Calculated properties

- orthorhombic Nb₈As₃P₅ in Cmm2, neutral vacant As site (site 1 of 2), 32-atom host supercell, chemical potentials taken from the elemental phases: DFT-r2SCAN formation energy E_f 3.83 eV
- tetragonal LaFeCN in P4/nmm, (100) face, film 3.6 angstroms in thickness: DFT-r2SCAN average nearest-neighbor distance 1.772 Å, distance between the top and bottom atomic planes of the slab 2.072 Å, shortest nearest-neighbor distance 1.402 Å
- Hf5Si3 in P-31m, Ba substituting for Hf (15-fold site), 1 in 30: DFT-HSE06 substitutional energy 4.06 eV
- tetragonal BeZnS₂ in I-42d: PBEsol+SOC calculated largest eigenvalue gap in the neighborhood of the Fermi level 3.003 eV, calculated E_LUMO − E_HOMO 3.003 eV
- monoclinic Y₂ZrO₅ in C2/c, neutral Y self-interstitial, simulation box of 32 atoms: DD-r2SCANH calculated largest eigenvalue gap in the neighborhood of the Fermi level 4.261 eV, calculated E_LUMO − E_HOMO 1.615 eV, total magnetic moment per cell 1 Bohr magnetons, largest atomic spin magnetic moment 0.390 Bohr magnetons
- rhombohedral Pb₄SnSeTe₄ in R-3m: optB88-vdW calculated minimum direct band gap 0.539 eV
- trigonal Hg₂ZnSTe₂ in P3m1: DFT-PBEsol formation energy per atom -0.27 eV atom⁻¹
- monoclinic Ca₂N₂I in C2/c, (010) face, film 4.1 angstroms in thickness: DFT-PBEsol E_surf 0.60 J/m²
- tetragonal V₂MoAu in P4/mmm, Zn at the Au position, sublattice concentration 1/8: r2SCAN+D3(BJ)-ATM electronic density of states near the Fermi level (within about 0.4 eV) 1.000 states/eV per atom
- orthorhombic Li₄CuNBr₂ in Immm: DFT-PBEsol softest optical mode frequency at q = 0 (negative if unstable) 74.52 1/cm
- SrGeF, (11-20)-oriented film, roughly 8 angstroms thick, using the ordered phase's crystallographic axes, outermost germanium atoms replaced by lead: DFT-HSE06 (remark: doubtful) calculated VBM–CBM gap 0.56 eV
- orthorhombic Nb₈Pd in Fmmm, (001) face, film 6.9 angstroms in thickness: r2SCAN+SOC electronic density of states near the Fermi level (within about 0.2 eV) 1.258 states/eV per atom
- monoclinic VMoAs₄ in Cm: DFT-PBEsol Debye temperature from elastic constants 455.6 K
- ZnSnBi2 in I-42d, (110) surface, 9.1 Å film: DFT-r2SCAN E_vac − E_CBM 4.26 eV
- trigonal Mg₂Cd₂S₃Te in P3m1, P at the Te position, sublattice concentration 1/4: DFT-r2SCAN (remark: doubtful: the moment doesn't fit the electron count, so bands are partly filled on this k-mesh) total magnetic moment per cell 0.556 Bohr magnetons, largest atomic spin magnetic moment 0.153 Bohr magnetons
- triclinic TaW₃S₇Te in P1, neutral vacant S site (site 4 of 7), simulation box of 24 atoms: HSE06+D3(BJ) electronic density of states near the Fermi level (within about 0.4 eV) 0.128 states/eV per atom
- tetragonal MgCdO₂ in I-42d, neutral vacant Mg site, simulation box of 32 atoms: SCAN calculated E_LUMO − E_HOMO 0.443 eV
- monoclinic Pt₅Pd₂Zn in C2/m, neutral vacant Pd site, simulation box of 32 atoms: DFT-r2SCAN electronic density of states near the Fermi level (within about 0.4 eV) 0.933 states/eV per atom
- tetragonal Y₃Pd₁₂Bi in P4/mmm, neutral vacant Pd site (site 5 of 5), simulation box of 32 atoms: AM05 electronic density of states near the Fermi level (within about 0.4 eV) 0.431 states/eV per atom
- skippenite (Bi2Se2Te) in R-3m, O substituting for Se, 1 in 14: DSH calculated largest eigenvalue gap in the neighborhood of the Fermi level 1.278 eV, calculated E_LUMO − E_HOMO 1.278 eV [experiment: undoped Bi2Se2Te (alloy, R-3m): band gap = 0.25 eV (ARPES at 10-80 K)]
- rhombohedral SrMg₂Au₄Al in R-3m: MACE-MPA-0 (machine-learned potential) (remark: without LO-TO splitting) highest phonon wavenumber at q = 0 (without LO–TO splitting) 235 1/cm
- rhombohedral Pd₅Ni in R32, (10-10) face, film 6.7 angstroms in thickness: DFT-HSE06 work function Φ 4.56 eV
- TiMo2NbC4 in P-1, neutral Nb vacancy, 32-atom cell: DFT-HSE06 electronic density of states near the Fermi level (within about 0.4 eV) 0.255 states/eV per atom
- Co5NiAl6 in P2/m: optB86b-vdW electronic density of states near the Fermi level (within about 0.4 eV) 0.544 states/eV per atom
- tetragonal Al₇As₅Sb₂ in I-4m2: mTASK calculated largest eigenvalue gap in the neighborhood of the Fermi level 2.163 eV, calculated E_LUMO − E_HOMO 2.163 eV
- monoclinic Hf₂TaS₃Te₃ in Cm: r2SCAN+D3(BJ) formation energy per atom -1.20 eV atom⁻¹
- Ag2SnS2Te in Cmc21, (100) surface, 6.1 Å film: DFT-PBEsol calculated minimum direct band gap 1.206 eV
- hollandite-type KCr₄O₈, Fe at the Cr position, dopant: Fe, 25%: DFT-PBEsol electronic density of states near the Fermi level (within about 0.4 eV) 0.557 states/eV per atom, spin polarisation in the vicinity of the Fermi level 16.59 %, total magnetic moment per cell 8.379 Bohr magnetons, largest atomic spin magnetic moment 1.975 Bohr magnetons
- monoclinic Ga₃Al₂P₄Sb in Cm, (010) face, film 5.9 angstroms in thickness: r2SCAN+SOC (remark: doubtful: it includes the strain energy of another functional's geometry) E_surf 0.88 J/m²
- tetragonal Ba₂MgAg₇ in P-4m2, Au at the Mg position, sublattice concentration 1/4: DFT (LDA) electronic density of states near the Fermi level (within about 0.4 eV) 0.365 states/eV per atom
- rhombohedral TiV₇ in R-3m, Hf at the Ti position, sublattice concentration 1/4: DFT-PBEsol electronic density of states near the Fermi level (within about 0.4 eV) 1.642 states/eV per atom
- rhombohedral Sc₂Fe₃Ir in R-3m, neutral Ir-on-Fe antisite, simulation box of 24 atoms: MVS electronic density of states near the Fermi level (within about 0.4 eV) 0.488 states/eV per atom, spin polarisation in the vicinity of the Fermi level -21.17 %, total magnetic moment per cell 25.88 Bohr magnetons, largest atomic spin magnetic moment 2.847 Bohr magnetons